Q: What does rev-vdW-DF2 give for the CH3CN/Ni(111) adsorption system (remark: this method missed its lab check)?
A: The adsorption energy ΔE_ads (exothermic negative) is -1.59 eV and the ΔEf (vs. CH4(g), NH3(g), H2(g)) is 1.82 eV.

Q: What does ωB97X-D3(BJ) give for gaseous tmeda⁺ (doublet, cation of: tetramethylethylenediamine)?
A: The ZPE correction is 6.079 eV.

Q: What does DD-RSH-CAM give for zinc on the tungsten site in 2H-tungsten(IV) selenide (remark: a charge may not be stable)?
A: The highest thermodynamically stable charge state is 1 e.

Q: What does r2SCAN give for a Ga atom (bonded to 4 O; 2.66 Å from the defect) at interstitial H (charge -1; as a hydroxyl; nearest metals Ga at 2.3 Å, Zn at 2.4 Å, Ga at 2.5 Å, Ga at 2.6 Å and Ga at 2.7 Å) in amorphous Ga-Zn oxide (Ga:Zn = 5:1) (remark: not checked against measurements; a learned potential made the glass; metals trap two of the electrons, and in HSE06 such forms are almost never as stable as charge +1; includes a lasting rearrangement of the glass; without the cell's charged background, about 0.2 eV higher per unit of positive charge; with the core hole its sign may differ)?
A: The initial-state Ga 1s binding energy relative to the average for gallium in the defect-free film is 0.26 eV and the Ga 1s binding energy shift without final-state effects, relative to the same atom in the absence of the defect is -0.05 eV.

Task: estimate the HSE06 on r²SCAN geometries result for an H atom (neighbours Ga at 1.69 Å (which has 4 O), Ga at 1.83 Å (4 O); nearest O at 2.31 and 2.35 Å) at interstitial H (charge -1; as H on metal; nearest metals Ga at 1.7 Å, Ga at 1.8 Å, Ga at 2.3 Å, Ga at 2.8 Å and In at 3.3 Å) in amorphous In-Ga oxide (In:Ga = 1:5) (remark: such values missed their lab check, which had only other elements; a learned potential made the glass; usually not the lowest form at this charge).
Answer: ²H NMR quadrupolar coupling parameter C_Q -0.042 MHz and η (EFG) 0.87

Q: What does r2SCAN give for an In atom (bonded to 4 O and 1 H; to 5 O without the defect; 2.07 Å from the defect) at an O vacancy holding one H (charge +1; as H on metal; the missing O was bonded to 1 In, 1 Ga and 1 Zn; nearest metals Ga at 1.6 Å, In at 2.1 Å, Zn at 2.4 Å, Zn at 3.2 Å and Zn at 3.3 Å) in amorphous In-Ga-Zn oxide (In:Ga:Zn = 1:1:2) (remark: not checked against measurements; a learned potential made the glass; without the cell's charged background, about 0.2 eV higher per unit of positive charge; with the core hole its sign may differ)?
A: The initial-state In 1s binding energy relative to the average for indium in the defect-free film is 0.75 eV and the In 1s binding energy shift without final-state effects, relative to the same atom in the absence of the defect is 0.80 eV.

Task: estimate the RPBE-D3//r²SCAN+rVV10 result for EtOH adsorbed on bare β-Ga2O3(010) (coverage 0.73 per nm², intact) (remark: the surface is metastable, as it has a lower form).
Answer: adsorbate binding energy Eb (more negative = stronger binding) -1.59 eV

Task: estimate the RPBE on rescaled PBEsol geometries result for a (5 0 1) slab of nickel monoaluminide (NiAl) [Pm-3m] (unreconstructed, vicinal to Al-ended (100), second lowest-energy edge termination in PBEsol at midway chemical potentials, whose least coordinated atom is Al with 6 neighbours, with 0.5 more Al atoms per period than the crystal and its terraces would have) (remark: not checked against measurements).
Answer: work function Φ 3.99 eV
Experimentally, NiAl (CsCl structure (B2), Pm-3m) has a work function of 4.81 eV ((110) face, photoemission low-energy cutoff).

Q: What does LDA + Kubo-Greenwood on PBEsol geometries give for atomic site-swapping disorder in rhodium monosilicide (RhSi) [Pnma] (long-range order parameter 0.76, where 1 is ordered and 0 random, atoms at rest, averaged over directions) (remark: not checked against measurements; the host has few or slow carriers, so it may be off severalfold; the lattice partly rebuilt itself on relaxing; a cell changed shape, which a film might not allow)?
A: The residual electrical resistivity is 270 μΩ cm.

Task: estimate the r²SCAN+rVV10 result for TiCl4 adsorbed on W(110), with half a layer of O in threefold hollows (2×1) (coverage 0.88 per nm², intact) (remark: not checked against measurements; partly dissociated, with a bond stretched by over 18%; at best metastable, as a reacted form is lower in r2SCAN+rVV10).
Answer: adsorbate binding energy Eb (more negative = stronger binding) -1.64 eV

Q: What does harmonic transition-state theory on RPBE//rev-vdW-DF2 give for the reaction AlH(hfac)* → AlH* + hfac* on Ir(111) (hfac: hexafluoroacetylacetonate)?
A: The lg(k_rev/s⁻¹) at 300 °C, site-normalised, unit coverages is 10.9.

Q: What does HSE06 give for an unsaturated bond on a Ga atom bonded to three N atoms, close to the interface of Al2O3 on Al0.25Ga0.75N(0001) (0.9 Å into the Al0.25Ga0.75N from interface 1, the Ga face, (0001), of Al0.25Ga0.75N against Al2O3, total charge 0, reaction: Ga-H + H2O → Ga-OH + H2) (remark: one path at one site in one model; not checked against measurements)?
A: The Ea (forward) is 0.82 eV.

Q: What does r2SCAN give for interstitial C at the coincidence interface of tetragonal MoSi2(110) with TiN(001) (one solute atom per 1.06 nm², matched at 6:12 surface cells, rotated by 1.7°, TiN strained by 2.7% and -3.8%) (remark: this method missed its lab check; an idealized interface, with no sites tried inside the TiN)?
A: The Rice-Wang change in work of separation per solute atom, solute on the MoSi2 fracture surface (negative if embrittling) is -0.66 eV and the change in Griffith work of interfacial separation due to the solute, per unit area, solute on the MoSi2 free surface after cleavage is -0.10 J m-2.

Task: estimate the HSE06 (relaxed in HSE06) result for Cl on O's site in amorphous InGaZnO4 (cooled at 3 K/ps) (Fermi level at the conduction band minimum, against ½Cl2 and ½O2) (remark: a learned potential made the glass; not checked against measurements; some of its traps are shallow in r2SCAN, and may ionise in a larger cell).
Answer: site-to-site standard deviation of the formation energy in charge state -1 0.65 eV

Task: estimate the HSE06 on r²SCAN geometries result for an O atom (bonded to 1 In, 1 Ga and 1 Zn; 3.13 Å from the defect) at an O vacancy holding one H (charge -1; as H on metal; the missing O was bonded to 3 In and 1 Zn; nearest metals Ga at 1.6 Å, In at 1.7 Å, In at 2.4 Å, Zn at 3.0 Å and In at 3.6 Å) in amorphous In-Ga-Zn-O (In:Ga:Zn = 2:1:1) (remark: such values missed their lab check; a learned potential made the glass; metals trap two of the electrons, and in HSE06 such forms are almost never as stable as charge +1).
Answer: ¹⁷O QCC (C_Q) 4.83 MHz

Task: estimate the r²SCAN+rVV10 result for Hf(NEtMe)4 adsorbed on Ge(100)-(2×1), with one H on each dimer atom (coverage 0.39 per nm², intact) (remark: not checked against measurements).
Answer: adsorbate binding energy Eb (more negative = stronger binding) -0.76 eV